| formula | space group | system | measured | theory | remark | result |
|---|---|---|---|---|---|---|
| trigonal ScCu2InO4 | P-3m1, No. 164 | N-for-O substitution (N_O) (site 1 of 2), substituted fraction x = 1/16 | - | r²SCAN | - | a-axis lattice constant 3.269 Å; cell parameter along the c axis 11.52 Å; mean nearest-neighbor distance d_NN of the dopant site 1.766 Å; lattice volume change on a per-atom basis 0.307 % |
| rhombohedral PbHgS2(11-20) surface | R3m, No. 160 | 4.1 Å thin film | - | r²SCAN | - | computed direct band gap 2.285 eV |
| cubic Sn3PbSe4 | Pm-3m, No. 221 | - | - | PBEsol | - | formation energy -0.46 eV/atom |
| orthorhombic TaNbWC3 | Imm2, No. 44 | - | - | PBE | - | electronic DOS in a window of about ±0.2 eV centered on the Fermi energy 0.401 states/eV per atom |
| Rb3NbO8 | I-42m | N substituting for O (site 1 of 2), 1 in 16 | - | vdW-DF2 | - | net spin magnetisation per cell 1 μB; largest local magnetic moment (spin contribution) 0.693 μB |
| orthorhombic Ga3P2As(010) surface | Imm2, No. 44 | 17.8 Å thin film | - | HSE06@PBE | - | VBM depth below vacuum 5.50 eV |
| orthorhombic perovskite calcium ruthenium trioxide(100) surface | - | 8.3 Å thin film | - | r²SCAN | - | average distance from each atom to its closest neighbor 2.005 Å; extent of the slab's atomic coordinates along the surface normal 7.467 Å; minimum nearest-neighbour distance 1.827 Å |
| rhombohedral ordered Cd0.2Zn0.8Se | R3m, No. 160 | - | - | PET-OMat-S (machine-learned potential) | - | volume 24.8 Å^3/atom |
| cubic MnFePt6 | Fm-3m, No. 225 | - | - | PBEsol | not the ground state | formation energy -0.25 eV/atom |
| monoclinic Fe5Co2Ni3 | P2/m, No. 10 | - | - | EAM (force field) | - | bulk modulus B_0 140 GPa |
| cubic Li3Cd(110) surface | Fm-3m, No. 225 | 7.0 Å thin film | - | PBE | doubtful: it includes the strain energy of another functional's geometry | surface energy γ 0.62 J m⁻² |
| orthorhombic Cd2HgSTe2(010) surface | Imm2, No. 44 | 4.5 Å thin film | - | PBEsol | - | electron affinity χ 4.11 eV |
| cubic Fe8CN | Fm-3m, No. 225 | - | - | WC | - | electronic DOS in a window of about ±0.4 eV centered on the Fermi energy 1.045 states/eV per atom; spin polarization P close to the Fermi level -39.29 %; largest local magnetic moment (spin contribution) 2.761 μB |
| rhombohedral ordered PbS0.5Se0.5(11-20) surface | R-3m, No. 166 | 8.6 Å thin film | - | LAK | - | electron affinity χ 3.20 eV |
| tetragonal PdAuAg6 | P4/mmm, No. 123 | neutral Au on the Pd site (Au_Pd), 32-atom cell, chemical potentials of the pure elements | - | WC | doubtful: it includes the strain energy of another functional's geometry | defect formation energy 0.02 eV |
| Ag2CuSn | Pmm2 | - | - | PBEsol | - | bulk modulus B_0 108 GPa |
| hexagonal bismuth telluride chloride | P6_3mc, No. 186 | - | formation enthalpy = -165 kJ/mol (give or take 0.023, at 298 K, from vapour pressures) | PW91 | doubtful: it includes the strain energy of another functional's geometry | formation energy -0.61 eV/atom |
| CuAu-ordered GaP0.5As0.5 | - | neutral Cu interstitial defect (Cu_i), 32 atoms/cell | undoped GaP0.5As0.5 (alloy, F-43m): band gap = 2.0 eV (300 K) | LDA | - | computed largest spacing between adjacent energy levels near the Fermi level 0.629 eV; computed electronic gap between occupied and empty levels 0.000 eV |
| CaSb2 | Cmcm | (100) surface, 6.8 Å film | - | PBE | doubtful: it includes the strain energy of another functional's geometry | surface energy γ 0.65 J m⁻² |
| tetragonal gallium antimonide(100) surface | I-4m2, No. 119 | 5.4 Å thin film | - | PBEsol | - | average distance from each atom to its closest neighbor 2.884 Å; extent of the slab's atomic coordinates along the surface normal 3.450 Å; minimum nearest-neighbour distance 2.884 Å |
| HfO2 | P42/nmc | (100) surface, 7.2 Å film | bulk HfO2 (phase not stated): band gap = 5.6 eV | PW91 | - | computed band gap 3.69 eV |
| cubic Ca3PI3 | Pm-3m, No. 221 | neutral I on the P site (I_P), 28-atom cell, chemical potentials of the pure elements | - | LDA | - | defect formation energy -0.44 eV |
| rhombohedral ordered Cd0.5Zn0.5S(11-20) surface | R3m, No. 160 | 5.9 Å thin film | - | PBEsol | - | surface energy γ 0.45 J m⁻² |
| rhombohedral CdZn3S3Se | R3m, No. 160 | - | - | SCAN | doubtful: it includes the strain energy of another functional's geometry | formation energy -0.85 eV/atom |